First-principles data

Within DFT (PBEsol), a (11-20) film of ZnSiPAs (about 8 Å thick (on the ordered crystal's own axes)) is found to have an electron affinity of 4.7 eV.
Within DFT (PBEsol), a (10-11)-oriented rhombohedral aluminium carbide surface (5.8 Å thick layer) is found to have a valence band maximum below the vacuum level of 4.3 eV.
Within DFT (PBEsol), a (001)-oriented fcc lanthanum metal surface (No. 225) (5.1 Å thick layer) is found to have a near-Fermi-level density of states (DOS, window half-width ≈ 0.2 eV) of 2.533 states/eV per atom.
A (110)-oriented film of BeAlB (~9 Å thick, outermost Al replaced by Mg) was studied in DFT (PBE), where its work function equals 3.9 eV.
Within SevenNet-l3i5+D3(BJ) (machine-learned potential), monoclinic BGSe (No. 7) is found to have an E_f of -0.9 eV atom⁻¹.
SnSi3Ge3C (Cm) was studied in DFT (PBE) (remark: doubtful: it includes the strain energy of another functional's geometry), where its E_f equals 0.4 eV atom⁻¹.
Within DFT (PBE), Sc substituting for Nb in NbTa3O8 (P4/mmm) (1 in 4) is found to have an a-axis length of 3.542 Å, a lattice parameter c of 10.01 Å, a ⟨dNN⟩ (dopant site, 8-fold coordination) of 2.229 Å and a ΔV/V (per-atom volumes) of -0.044 %.
A neutral Si-on-C antisite defect (site 3 of 3) in monoclinic Si₂CGe (No. 8) (24-atom supercell) was studied in DFT (PBEsol), where its near-Fermi-level density of states (DOS, window half-width ≈ 0.4 eV) equals 0.135 states/eV per atom.
Within DFT (r2SCAN), a (10-10)-oriented wurtzite boron monophosphide surface (13.9 Å thick layer) is found to have an electron affinity of 4.4 eV.
Within DFT (PBE), a (11-20)-oriented rhombohedral Sc₂CSe surface (No. 160) (9.5 Å thick layer) is found to have a valence band maximum below the vacuum level of 3.8 eV.
Within DFT (PBE), monoclinic InGaAlBSb₄ (No. 8) is found to have an a-axis length of 16.09 Å, a b-axis length of 4.274 Å, a lattice parameter c of 7.442 Å, a ρ_calc of 5.190 g/cm^3, a nearest-neighbor distance averaged over all atoms of 2.527 Å and a cell angle beta (conventional cell) of 117.5 deg.
The (100) surface of Cd2ZnS2Se (Imm2) (6.1 Å film) was studied in PBEsol+D3(BJ), where its valence band maximum below the vacuum level equals 5.8 eV.
A Sc-on-W substitution in hexagonal WMoTe₄ (No. 187) (doped at 1 in 4, biaxially strained by -1.6% in the (0001) plane) was studied in DFT (PBE) (remark: doubtful: it includes the strain energy of another functional's geometry), where its substitution energy E_sub equals -1.3 eV.
Within MACE-MPA-0+D3(BJ) (machine-learned potential), orthorhombic zirconium titanate (No. 26) is found to have an E_f of -3.2 eV atom⁻¹. Experiment gives ZrTiO4 (alloy, Pbcn) a formation enthalpy of -2024 kJ/mol (298 K, oxide-melt solution calorimetry).
rhombohedral GeBi₂Te₄ (No. 160) was studied in rev-vdW-DF2, where its average volume per atom equals 33 Å³ per atom. In experiments on GeBi2Te4 (R-3m), the volume is 29.61 Å³/atom (diffraction).
a (11-20)-oriented rhombohedral Cd₂SSe surface (No. 160) (4.3 Å thick layer) was studied in DFT (PBE), where its nearest-neighbor distance averaged over all atoms equals 2.511 Å, its distance between the top and bottom atomic planes of the slab equals 2.723 Å and its shortest interatomic contact equals 2.475 Å.
Within DFT (LDA), a (010)-oriented monoclinic GaAlAs₂ surface (No. 8) (10.1 Å thick layer) is found to have a calculated E_gap of 0.7 eV.
Within DFT (PBEsol), BaSrIrO4 (I4mm) is found to have an a-axis length of 3.946 Å, a lattice parameter c of 12.89 Å, a ρ_calc of 7.962 g/cm^3, a nearest-neighbor distance averaged over all atoms of 2.153 Å and an average nearest-neighbor distance around Ir (CN = 6) of 2.006 Å.
A 2D form of tolbachite (cupric chloride) (3 layers thick) was studied in r2SCAN+D3(BJ), where its maximum local spin moment equals 0.578 μ_B.
Within PET-OMat-S (machine-learned potential), a neutral vacancy on the Pt sublattice in L11 PtPd (No. 166) (Pd-rich limit, 32-atom supercell) is found to have a ΔEf of 1.2 eV.
Within PW91, a (100)-oriented epsilon-copper(I) antimonide surface (No. 59) (8.6 Å thick layer) is found to have a work function of 4.2 eV.
Within DFT (r2SCAN), a 2D form of 2H-WSSe (No. 186) (2 layers thick) is found to have a calculated E_gap of 1.1 eV. Experimentally, WSSe (P3m1) has an optical gap of 1.89 eV (film, 1 layer, 4 K, reflectance contrast and photoluminescence).
orthorhombic NaCdSb (No. 62) was studied in DFT (r2SCAN), where its a-axis length equals 7.992 Å, its b-axis length equals 4.743 Å and its lattice parameter c equals 8.525 Å.
Within revTPSS, a neutral H interstitial defect in NaCl-type caesium fluoride (F-rich limit, 32-atom supercell) (remark: doubtful: it includes the strain energy of another functional's geometry) is found to have a ΔEf of 4.0 eV.